DFT results

Mg<sub>3</sub>Tl<sub>2</sub>Sn<sub>3</sub>As<sub>8</sub> [P-42m]; r2SCAN+rVV10; heat of formation: -0.25 eV atom⁻¹
Li3Zr2Ir4Te12 [P2/m]; r2SCAN+D4; heat of formation: -0.68 eV atom⁻¹
HfNi [Pnma]; r2SCAN; heat of formation: -0.49 eV atom⁻¹ [lab value: HfNi (Cmcm): formation enthalpy -96.6 kJ/mol, or -0.5006 eV/atom (298 K, direct synthesis calorimetry)]
delafossite CuFeO<sub>2</sub>; r2SCANh; heat of formation: -1.33 eV atom⁻¹ [lab value: formation enthalpy -512.9 kJ/mol (298 K)]